First-principles data

With DFT (LDA), we obtain for trigonal CaZrO3 (calcium zirconium oxide) [P3m1] (under biaxial strain of +1% in the (0001) plane) a total energy per atom referenced to zero strain of 2.269 meV per atom and an average in-plane stress (tensile positive) of 3.154 GPa.
With GFN1-xTB (tight binding), we obtain for δ′-Ti2N (P = 2.5 GPa) a cell volume per atom of 12.1 A^3/atom. Experimentally, Ti2N (I41/amd) at ambient pressure has a volume of 12.58 Å³/atom (diffraction).
Calculations on orthorhombic InAl2N3 (indium aluminum nitride) [Immm] (using the GaAl2N3 cell parameters) with PET-MAD-S 1.6 (machine-learned potential) yield a lowest zone-centre optic mode frequency (negative when imaginary) of 163.2 cm-1.
With DFT (PBE), we obtain for ZrO2 [Pca21] (+1% biaxial strain in the (100) plane) a low-frequency dielectric constant of 30.4. Experimentally, ZrO2 (phase not stated) has a static permittivity of 25 (gate dielectric).
Calculations on rhombohedral In2S3 (indium sulfide) [R-3m] (+1.5% biaxial strain parallel to (0001), zero out-of-plane strain) with r2SCAN+rVV10 yield a lowest zone-centre optic mode frequency (negative when imaginary) of -96.56 cm-1.
Calculations on tetragonal HfGeO4 [P-4m2] with HSE06@PBE yield a calculated electronic band gap of 2.29 eV.
With PET-OMAD-S (machine-learned potential), we obtain for hexagonal Pt-Mg compound Pt2Mg3 [P6_3/mmc] a lowest zone-centre optic mode frequency (negative when imaginary) of 43.52 cm-1.
Calculations on hexagonal K3Sb (P = 1 GPa) with HSE06@PBE yield a calculated Eg^dir of 1.119 eV. When K3Sb (hexagonal, Na3As type, P63/mmc) is measured, the band gap is 1.1 eV (n-type).
Calculations on Ni2AgCu3 [Pm] (-1.2% biaxial strain in the (001) plane) with DFT (PBEsol) yield a distance from Cu to its farthest first-shell neighbor of 2.708 Å and a (001) out-of-plane strain of 0.929 %.
With DFT (PBEsol), we obtain for CoFeTiO5 [Cm] a net magnetic moment μ of 0.00 μ_B/atom.
Calculations on a 2D sheet of ScSnSbS4 with DFT (LDA) (remark: doubtful) yield a conduction band minimum below the vacuum level of 4.27 eV.
Calculations on monoclinic PaOBr3 [C2/m] (applied [100]–[010] shear of +2.4%) with hybrid DFT (HSE06) yield a calculated Eg^dir of 3.146 eV.